1. barium gallium antimonide Ba3Ga2Sb4 (C2/c): r²SCAN+rVV10 volume per atom 36 Å3/atom
2. sodium indium neptunium sulfide NaInNpS4 (Imma): r²SCAN+rVV10 volume per atom 25 Å3/atom
3. strontium nickel antimonide SrNiSb (C2/m): r²SCAN+rVV10 volume per atom 25 Å3/atom
4. calcium cerium hafnium phosphide Ca3Ce2HfP6 (C2/m): r2SCAN meta-GGA volume per atom 23 Å3/atom
5. V-Mo compound V2Mo5 (C2/m): r2SCAN meta-GGA volume per atom 15 Å3/atom
6. Mg8Ag6Sn (R-3): r2SCAN meta-GGA volume per atom 21 Å3/atom
7. Mg-Ni-Al compound MgNi2Al2 (P4/mbm): r2SCAN meta-GGA volume per atom 13 Å3/atom
8. C15H15Cl5Cu5N3S3 (Cm): r²SCAN+rVV10 volume per atom 12 Å3/atom [experiment: volume = 12.72 Å³/atom (298 K, diffraction)]
9. Tl3CeNp3S8 (R-3m): r²SCAN+rVV10 volume per atom 28 Å3/atom
10. Fe-Sn compound Fe5Sn (Cmmm): r2SCAN meta-GGA volume per atom 13 Å3/atom
11. LuSb2O4I (P4/mmm): r2SCAN meta-GGA volume per atom 17 Å3/atom
12. Ti2NiGa (P4/mmm): r2SCAN meta-GGA volume per atom 14 Å3/atom
13. Sc-Ag-Sn compound Sc2AgSn (Fm-3m): r2SCAN meta-GGA volume per atom 21 Å3/atom
14. Ca-Rh-Al compound Ca2Rh3Al9 (Cmcm): r2SCAN meta-GGA volume per atom 17 Å3/atom
15. C4H4Br4O4Pb3 (Pbcn): r²SCAN+rVV10 volume per atom 17 Å3/atom [experiment: volume = 17.09 Å³/atom (298 K, diffraction)]
16. rubidium thallium plutonium oxide Rb2Tl3PuO6 (C2/m): r²SCAN+U volume per atom 20 Å3/atom
17. Y-Pd-Pt-Ag compound YPdPtAg (Pmmm): r2SCAN meta-GGA volume per atom 18 Å3/atom
18. Ba2RhSn2 (C2/m): r2SCAN meta-GGA volume per atom 32 Å3/atom
19. HfZr2Zn6 (P6/mmm): r2SCAN meta-GGA volume per atom 17 Å3/atom
20. La-In compound LaIn (Cmcm): r2SCAN meta-GGA volume per atom 33 Å3/atom
21. Np2O9P2 (Cmce): r²SCAN+U volume per atom 16 Å3/atom
22. InNb2F11 (Ibam): r2SCAN meta-GGA volume per atom 18 Å3/atom
23. copper gallium fluoride CuGaF5 (Immm): r²SCAN+U volume per atom 12 Å3/atom
24. cesium terbium silver telluride CsTb2Ag3Te5 (Cmcm): r²SCAN+rVV10 volume per atom 31 Å3/atom [experiment: volume = 31.14 Å³/atom (293 K, diffraction)]
25. Ti6CP2 (C2/m): r2SCAN meta-GGA volume per atom 14 Å3/atom
26. SnY4GeTe2 (I-4m2): r²SCAN+rVV10 volume per atom 29 Å3/atom
27. barium bromide BaBr4 (P-1): r²SCAN+rVV10 volume per atom 33 Å3/atom
28. barium palladium gold silicide Ba2PdAu6Si (R-3m): r2SCAN meta-GGA volume per atom 24 Å3/atom
29. strontium silver vanadium oxide SrAgVO4 (P21/m): r2SCAN meta-GGA volume per atom 15 Å3/atom
30. Ni-Cu-Zn compound Ni6Cu5Zn (Immm): r2SCAN meta-GGA volume per atom 11 Å3/atom
31. Cu12Mo3O36S5 (Pm): r²SCAN+U volume per atom 12 Å3/atom
32. K2LaPuO6 (Fm-3m): r2SCAN meta-GGA volume per atom 17 Å3/atom